DFT results

[PBEsol+D3] hexagonal Si₁₂CN₁₅ [P6̄, no. 174]: maximum local spin moment = 0.663 Bohr magnetons
[PBE] cubic Cr₂ZnO₄ [Fd3̄m, no. 227] (remark: not the ground state): maximum local spin moment = 3.076 Bohr magnetons
[LDA] rhombohedral CrAgTe₂ [R3m, no. 160] (remark: doubtful: the moment doesn't fit the electron count, so bands are partly filled on this k-mesh): maximum local spin moment = 3.517 Bohr magnetons
[LDA+U] rocksalt NiO (remark: not the ground state): maximum local spin moment = 1.771 Bohr magnetons; vs experimental value: ordered moment = 1.9 μB (rhombohedrally distorted rocksalt, antiferromagnetic, for Ni, 7.7 K, neutron powder diffraction)
[r2SCAN] rhombohedral CrF₃(101̄0) slab [R3̄c, no. 167], 4.3 Å thick layer: maximum local spin moment = 2.394 Bohr magnetons
[r2SCAN+rVV10] orthorhombic CrO₃ [Ama2, no. 40], neutral O vacancy defect (VO) (site 2 of 3), 32-atom supercell (remark: doubtful): maximum local spin moment = 0.794 Bohr magnetons
[RPBE] monoclinic NiCoBr₄ [P2/m, no. 10], 2D sheet, 2-layer: maximum local spin moment = 2.416 Bohr magnetons
[PBEsol] rhombohedral Mn₂SSe [R3̄m, no. 166]: maximum local spin moment = 3.911 Bohr magnetons
[PBE] HfS2, Sb substituting for S in a sheet, 7.14% Sb: maximum local spin moment = 0.223 Bohr magnetons
[PBE] cubic PtTiSi [F4̄3m, no. 216], neutral Ti antisite on the Pt site (TiPt), 24-atom supercell: maximum local spin moment = 0.918 Bohr magnetons
[PBE] InGaZnO4 [R3m], Hg substituting for Ga, 1 in 4: maximum local spin moment = 0.231 Bohr magnetons
[r2SCAN] orthorhombic Ni₂Rb₃KO₄ [Amm2, no. 38]: maximum local spin moment = 1.280 Bohr magnetons
[rev-vdW-DF2] monoclinic CrPS₄ [C2/m, no. 12]: maximum local spin moment = 2.773 Bohr magnetons; vs experimental value: ordered moment = 2.8 μB (for Cr, give or take 0.1, at 3 K, by neutron diffraction, on a powder)
[r2SCAN] HfVO4 [P21], (100) surface, 4.8 Å film: maximum local spin moment = 0.672 Bohr magnetons
[PBEsol] orthorhombic SnGeO₄ [Cmmm, no. 65], neutral Sn vacancy defect (VSn), 24-atom supercell: maximum local spin moment = 0.645 Bohr magnetons
[r2SCAN] hexagonal BeNaSb [P6₃/mmc, no. 194], Al substituting for Be (AlBe), (0001)-oriented, in-plane biaxial strain of -1.6%, 1 of 8 sites doped: maximum local spin moment = 0.076 Bohr magnetons